DFT results

HSE06@PBE gives the (100) surface of Cd4ZnTe5 (Imm2) (4.6 Å film) a calculated lowest direct bandgap of 2.685 eV. In experiments on Cd0.8Zn0.2Te (alloy, F-43m), the optical gap is 1.57 eV (300 K, transmission cut-on energy, optical transmission).
HSE06@PBE gives beta-trisilicon tetranitride (P63/m) a calculated lowest direct bandgap of 6.116 eV. Measurements on Si3N4 (Fd-3m) find a band gap of 5.05 eV.